| crystal | symmetry | system | functional | remark | result | expt. |
|---|---|---|---|---|---|---|
| Ru4Cu3Al3 | No. 12 | - | r2SCAN | - | enthalpy of formation -0.19 eV/atom | - |
| HfZrTi2NbN5 | Imm2 | - | r2SCAN | - | mean Zr–neighbor distance (6 nearest neighbors) 2.236 Å | - |
| HgSiN2 | R3m | Ge substituting for Si, 1 in 7 | SCAN | doubtful: it includes the strain energy of another functional's geometry | energy of substitution 1.77 eV | - |
| ordered Ta0.75Nb0.25As0.75P0.25 | No. 5 | - | PBE | - | crystal density 10.75 g/cm3; mean nearest-neighbour distance 2.585 Å; a-axis lattice constant 4.862 Å; unit-cell parameter b 11.66 Å; c-axis lattice parameter 4.857 Å; β (conventional cell) 90.13 ° | - |
| ordered Ga0.5Al0.5N | - | (11-20) surface slab, about 8 Å thick, with In for the outermost Ga | HSE06@PBE | - | calculated direct gap Eg,dir 2.566 eV | - |
| W3Mo | Cmmm | (010) surface, 6.7 Å film | PBE | doubtful: it includes the strain energy of another functional's geometry | E_surf 3.23 J/m² | - |
| In3PSb2 | No. 156 | point defect Pb(In) (next to 4 Sb), 1 in 12 | optB88-vdW | - | electronic density of states near the Fermi level (within about 0.4 eV) 0.134 states/eV per atom | - |
| Sn2SiGe3 | No. 8 | - | PBE | - | mean Si–neighbor distance (4 nearest neighbors) 2.516 Å; mean Ge–neighbor distance (4 nearest neighbors) 2.564 Å | - |
| magnesium metagermanate | No. 8 | point defect Ga(Ge) (6-fold site), 16.7% Ga | PBEsol | doubtful | calculated width of the largest electronic gap close to EF 1.190 eV | undoped MgGeO3 (Pbca): optical gap = 5.68 eV (polycrystal, 295 K, diffuse reflectance) |
| ordered Sr0.5Ca0.5TiO3 | No. 225 | - | PBEsol | - | average electronic part of the relative permittivity 6.340 | - |
| wakefieldite (yttrium vanadate) | - | (110) facet, 7.5 Å film | PBEsol | - | E_surf 0.82 J/m² | - |
| In3P2As | No. 164 | point defect C(P), 1 in 8 | LDA | doubtful: it includes the strain energy of another functional's geometry | energy of substitution 3.74 eV | - |